Calculated properties

Q: What does G0W0@r2SCAN give for InVO4 in Cmcm?
A: The minimum direct gap from r²SCAN-based G₀W₀ is 5.37 eV and the minimum direct gap minus fundamental gap from G0W0 on top of r2SCAN is 0.00 eV.

Task: estimate the G0W0@r2SCAN result for Ca3 I8 K2 in C2/m, monoclinic.
Answer: minimum direct gap from r²SCAN-based G₀W₀ 6.49 eV and minimum direct gap minus fundamental gap from G0W0 on top of r2SCAN 0.04 eV

Q: What does G0W0@r2SCAN give for Ag1 In3 P2 Te2 in P-4m2, tetragonal?
A: The minimum direct gap from r²SCAN-based G₀W₀ is 0.72 eV and the minimum direct gap minus fundamental gap from G0W0 on top of r2SCAN is 0.00 eV.

Task: estimate the G0W0@r2SCAN result for thortveitite-type indium disilicate.
Answer: minimum direct gap from r²SCAN-based G₀W₀ 5.81 eV and minimum direct gap minus fundamental gap from G0W0 on top of r2SCAN 0.06 eV

Task: estimate the G0W0@r2SCAN result for Ba1 O6 W2 in C2/m, monoclinic.
Answer: minimum direct gap from r²SCAN-based G₀W₀ 3.06 eV and minimum direct gap minus fundamental gap from G0W0 on top of r2SCAN 0.14 eV

Q: What does G0W0@r2SCAN give for Cd2 Hg2 Te5 Zn1 in I-4m2, tetragonal?
A: The minimum direct gap from r²SCAN-based G₀W₀ is 0.89 eV and the minimum direct gap minus fundamental gap from G0W0 on top of r2SCAN is 0.00 eV.

Task: estimate the G0W0@r2SCAN result for P2 Sr1 Zn2 in P-3m1, trigonal (start: r²SCAN).
Answer: minimum direct gap from r²SCAN-based G₀W₀ 1.88 eV and minimum direct gap minus fundamental gap from G0W0 on top of r2SCAN 0.209 eV
As measured, it has a smallest direct gap of 1.89 eV (powder, diffuse reflectance).

Q: What does G0W0@r2SCAN give for Ba2InNbO6 in Fm-3m?
A: The minimum direct gap from r²SCAN-based G₀W₀ is 5.53 eV and the minimum direct gap minus fundamental gap from G0W0 on top of r2SCAN is 0.06 eV.

Task: estimate the G0W0@r2SCAN result for Au1 Bi1 Na2 in Cmcm, orthorhombic (start: r²SCAN).
Answer: minimum direct gap from r²SCAN-based G₀W₀ 0.85 eV and minimum direct gap minus fundamental gap from G0W0 on top of r2SCAN 0.03 eV

Task: estimate the G0W0@r2SCAN result for strontium trisulfide in Aea2, orthorhombic.
Answer: minimum direct gap from r²SCAN-based G₀W₀ 2.84 eV and minimum direct gap minus fundamental gap from G0W0 on top of r2SCAN 0.00 eV

Q: What does G0W0@r2SCAN give for pyrochlore bismuth platinate?
A: The minimum direct gap from r²SCAN-based G₀W₀ is 2.16 eV and the minimum direct gap minus fundamental gap from G0W0 on top of r2SCAN is 0.19 eV.

Q: What does G0W0@r2SCAN give for Ba2 N1 Nb1 O3 in Cmcm, orthorhombic?
A: The minimum direct gap from r²SCAN-based G₀W₀ is 1.68 eV and the minimum direct gap minus fundamental gap from G0W0 on top of r2SCAN is 0.00 eV.

Q: What does G0W0@r2SCAN give for Bi2 Cs2 Pd1 in Cmcm, orthorhombic (start: r²SCAN)?
A: The minimum direct gap from r²SCAN-based G₀W₀ is 1.51 eV and the minimum direct gap minus fundamental gap from G0W0 on top of r2SCAN is 0.25 eV.

Q: What does G0W0@r2SCAN give for Bi2S6O21 in P-1?
A: The minimum direct gap from r²SCAN-based G₀W₀ is 7.39 eV and the minimum direct gap minus fundamental gap from G0W0 on top of r2SCAN is 0.02 eV.

Task: estimate the G0W0@r2SCAN result for thallium(III) sulfide in Cmc2_1, orthorhombic.
Answer: minimum direct gap from r²SCAN-based G₀W₀ 1.53 eV and minimum direct gap minus fundamental gap from G0W0 on top of r2SCAN 0.02 eV

Q: What does G0W0@r2SCAN give for In1 Se3 Si1 in P-31m, trigonal?
A: The minimum direct gap from r²SCAN-based G₀W₀ is 2.50 eV and the minimum direct gap minus fundamental gap from G0W0 on top of r2SCAN is 0.25 eV.